Simulation summary

According to LAK, TaW2 (Fmmm, #69) has a density of states N(E) averaged over approximately EF ± 0.2 eV of 0.457 states/eV per atom and an average electron speed at the Fermi level of 7.238 10⁵ m/s.
According to WC, L21 TiCu2In has a density of states N(E) averaged over approximately EF ± 0.2 eV of 0.473 states/eV per atom and an average electron speed at the Fermi level of 4.538 10⁵ m/s.
At the GGA-PBEsol level, MoCoCu2 (P4mm, #99) shows a density of states N(E) averaged over approximately EF ± 0.2 eV of 0.737 states/eV per atom, an average electron speed at the Fermi level of 3.168 10⁵ m/s, a shear modulus (VRH average) of 85.88 GPa, a Hill-averaged Young's modulus of 226.4 GPa, a C11 of 324.8 GPa and a C12 of 135.5 GPa.
According to BLYP, LaPt2B2C (I4/mmm) has a density of states N(E) averaged over approximately EF ± 0.2 eV of 0.403 states/eV per atom.
According to r²SCAN, WTiC (I-4m2) (on the lattice of WMoC) has a density of states N(E) averaged over approximately EF ± 0.2 eV of 0.472 states/eV per atom.
According to r²SCAN, CuAl6 (R-3, #148) (keeping the AgAl6 lattice) has a density of states N(E) averaged over approximately EF ± 0.2 eV of 0.367 states/eV per atom.
At the vdW-DF-cx level, Ti2CGe MAX phase (P63/mmc, #194) shows a density of states N(E) averaged over approximately EF ± 0.2 eV of 0.395 states/eV per atom.
At the WC level, IrAl3 (P63/mmc, #194) (-4.5% (0001) biaxial strain) shows a density of states N(E) averaged over approximately EF ± 0.2 eV of 0.236 states/eV per atom.
According to GGA-PBEsol, CaZn2Sb2 (P-3m1, #164) (+1% (0001) biaxial strain) (remark: doubtful) has a density of states N(E) averaged over approximately EF ± 0.2 eV of 0.057 states/eV per atom.
According to LDA, TiMo (Pm-3m) (on the lattice of TiRu) has a density of states N(E) averaged over approximately EF ± 0.2 eV of 1.387 states/eV per atom, an average electron speed at the Fermi level of 4.893 10⁵ m/s, a directionally averaged bare plasma frequency of 9.589 eV and a directionally averaged resistivity–mean free path product of 3.463 10⁻¹⁶ Ω m².
According to r²SCAN, LuAuGe (P63mc, #186) (under an applied pressure of 8 GPa) (remark: doubtful) has a density of states N(E) averaged over approximately EF ± 0.2 eV of 0.106 states/eV per atom.
According to AM05, YGa2 (P6/mmm, #191) (+1.2% (0001) biaxial strain) has a density of states N(E) averaged over approximately EF ± 0.2 eV of 0.483 states/eV per atom, an average electron speed at the Fermi level of 5.765 10⁵ m/s and an average in-plane stress (tensile positive) of 1.796 GPa.
According to LDA, HfWCN (P3m1, #156) (keeping the NbWCN lattice) has a density of states N(E) averaged over approximately EF ± 0.2 eV of 0.332 states/eV per atom and an average electron speed at the Fermi level of 3.852 10⁵ m/s.
In experiments on YNi2B2C (I4/mmm), the plasma energy is 4.25 eV (by reflectance and electron energy loss) and the plasma energy is 4.25 eV (reflectance and EELS). At the GGA-PBEsol level, YNi2B2C (I4/mmm) shows a density of states N(E) averaged over approximately EF ± 0.2 eV of 0.462 states/eV per atom, a directionally averaged bare plasma frequency of 4.582 eV, a Drude ħω_p (ab-plane component) of 4.773 eV, a Drude plasma energy ħω_p along the c axis of 4.173 eV, a directionally averaged resistivity–mean free path product of 10.13 10⁻¹⁶ Ω m² and a (ρλ)_ab of 9.325 10⁻¹⁶ Ω m².
According to GGA-PBEsol, A15 V3Ir (Pm-3n, #223) has a density of states N(E) averaged over approximately EF ± 0.2 eV of 0.665 states/eV per atom, a shear modulus (VRH average) of 131.0 GPa, a Hill-averaged Young's modulus of 336.5 GPa, a C11 of 484.0 GPa, a C12 of 147.4 GPa and a C44 of 110.7 GPa.
In the lab, Ag (Fm-3m) at ambient pressure shows a plasma energy of 9.1 eV (Drude, interband term separate) and a plasma energy of 9 eV (approximate, Drude plasma energy). In the lab, Ag (phase not stated) at ambient pressure shows a plasma energy of 9.01 eV (Drude fit to measurements, epsilon infinity taken as 1). According to r²SCAN, 4H-Ag (P63/mmc) (at 7.5 GPa) has a density of states N(E) averaged over approximately EF ± 0.2 eV of 0.256 states/eV per atom, an average electron speed at the Fermi level of 14.37 10⁵ m/s, a directionally averaged bare plasma frequency of 9.337 eV, a Drude ħω_p (ab-plane component) of 9.287 eV, a Drude plasma energy ħω_p along the c axis of 9.435 eV and a directionally averaged resistivity–mean free path product of 8.370 10⁻¹⁶ Ω m².
According to GGA-PBE, CaCu5 (P6/mmm) has a density of states N(E) averaged over approximately EF ± 0.2 eV of 0.417 states/eV per atom.
At the GGA-PBE level, PdAuInSb (P3m1) shows a density of states N(E) averaged over approximately EF ± 0.2 eV of 0.360 states/eV per atom and an average electron speed at the Fermi level of 8.251 10⁵ m/s.
In experiments on Ir (Fm-3m), the product of resistivity and mean free path is 3.8 10⁻¹⁶ Ω m² (film, 295 K, by Fuchs' model, Fuchs-Sondheimer fit of resistivity against thickness). According to optB88-vdW, fcc Ir (Fm-3m) has a density of states N(E) averaged over approximately EF ± 0.2 eV of 0.968 states/eV per atom, an average electron speed at the Fermi level of 7.686 10⁵ m/s, a directionally averaged bare plasma frequency of 10.43 eV and a directionally averaged resistivity–mean free path product of 3.733 10⁻¹⁶ Ω m².
According to GGA-PBEsol, AuAg2In (P3m1, #156) has a density of states N(E) averaged over approximately EF ± 0.2 eV of 0.222 states/eV per atom, an average electron speed at the Fermi level of 11.03 10⁵ m/s, a shear modulus (VRH average) of 24.33 GPa, a Hill-averaged Young's modulus of 67.76 GPa, a C11 of 122.3 GPa and a C12 of 89.21 GPa.
At the rev-vdW-DF2 level, LaIn3 (Pm-3m, #221) (remark: doubtful) shows a density of states N(E) averaged over approximately EF ± 0.2 eV of 0.562 states/eV per atom and an average electron speed at the Fermi level of 4.815 10⁵ m/s.
At the GGA-PBEsol level, TaVSi (P3m1, #156) shows a density of states N(E) averaged over approximately EF ± 0.2 eV of 0.608 states/eV per atom, a directionally averaged bare plasma frequency of 4.397 eV, a Drude ħω_p (ab-plane component) of 4.569 eV, a Drude plasma energy ħω_p along the c axis of 4.031 eV, a directionally averaged resistivity–mean free path product of 12.94 10⁻¹⁶ Ω m² and a (ρλ)_ab of 11.71 10⁻¹⁶ Ω m².
According to LDA, rock-salt ZrC (Fm-3m, #225) (under an applied pressure of 3 GPa) has a density of states N(E) averaged over approximately EF ± 0.2 eV of 0.150 states/eV per atom.
Experimentally, unstrained Pt (Fm-3m) has a plasma energy of 5.15 eV (Drude fit by eye to infrared optical constants). According to r²SCAN, face-centered cubic Pt (uniaxially strained by +4.5% along [110]) has a density of states N(E) averaged over approximately EF ± 0.2 eV of 1.584 states/eV per atom, an average electron speed at the Fermi level of 4.656 10⁵ m/s, a directionally averaged bare plasma frequency of 9.022 eV, a directionally averaged resistivity–mean free path product of 3.771 10⁻¹⁶ Ω m², an energy relative to the unstrained structure of 6.089 meV/atom and an axial stress under uniaxial loading (tensile positive) of 2.143 GPa.